First-principles data

SevenNet-l3i5 (machine-learned potential) run on RuIr (space group P-6m2) finished: atomic volume = 14 A^3/atom
r²SCAN run on Cu₆SnSb (space group Pmm2), +3% uniaxial deformation along [001], cell otherwise fixed finished: electronic DOS in a window of about ±0.2 eV centered on the Fermi energy = 0.219 states/eV per atom
GGA-PBE run on La5Co4HgGa15 (space group I4mm) finished: net magnetization = 0.0 Bohr magnetons per atom
revPBE run on Au₃AgCu₄Sn₄ (space group Amm2) finished: electronic DOS in a window of about ±0.4 eV centered on the Fermi energy = 0.317 states/eV per atom
GGA-PBE run on Ta₅Ge₃ (space group I4/mcm), +0.5% (001) biaxial strain finished: electronic DOS in a window of about ±0.4 eV centered on the Fermi energy = 0.390 states/eV per atom, strain energy per atom = 0.923 meV per atom, average in-plane stress (tensile positive) = 1.794 GPa
MACE-MPA-0 (machine-learned potential) run on MgZn₄S₄Se (space group R3m), (10-10) biaxial strain, ε∥ = +1.5%, ε⊥ = 0 finished: strain energy per atom = 4.343 meV per atom, average in-plane stress (tensile positive) = 2.081 GPa
rev-vdW-DF2 run on Al₂Ge₄O₁₁ (space group P-1) finished: atomic volume = 14 A^3/atom
PBE+D3(BJ) run on MoSeTe (space group P-6m2), +2.25% uniaxial strain along [1-100] finished: lowest Γ-point phonon frequency excluding acoustic modes (imaginary reported as negative) = 30.23 1/cm
PBE+D3(BJ) run on tin(IV) sulfide (space group Fd-3m) finished: ΔE relative to I-42d = -109.0 meV per atom
LDA run on YTiO₃ (space group Pm-3m) finished: lowest Γ-point phonon frequency excluding acoustic modes (imaginary reported as negative) = -112.8 1/cm
r2SCAN+D3(BJ) run on cubic potassium germanium iodide finished: theoretical smallest valence-to-conduction band gap at the same k-point = 0.476 eV
CHGNet 0.3.0 (machine-learned potential) run on Cu₃In₂AlO₆ (space group C2/m), uniaxial strain ε = +1% along [100] finished: atomic volume = 13 A^3/atom
rigid-ion Morse (force field) run on ilmenite-type manganese metagermanate, uniaxial strain ε = -2% along [0001] finished: atomic volume = 10 A^3/atom [observed: unstrained MnGeO3 (Pbca): volume = 12.20 Å³/atom (diffraction)]
r2SCAN+D3(BJ)-ATM run on TiSnTe4 (space group P2/m) finished: electronic DOS in a window of about ±0.2 eV centered on the Fermi energy = 0.367 states/eV per atom, isotropic shear modulus μ (Hill approximation) = 12.73 GPa, Young's modulus (Voigt–Reuss–Hill average) = 33.23 GPa
rev-vdW-DF2 run on ZrTaNb2N4 (space group P-6m2), +3% uniaxial strain along [0001] finished: atomic volume = 11 A^3/atom
LDA run on AuInCl₄ (space group C2/m) (remark: doubtful) finished: directionally averaged hole effective mass (harmonic mean) = 3.500 m_e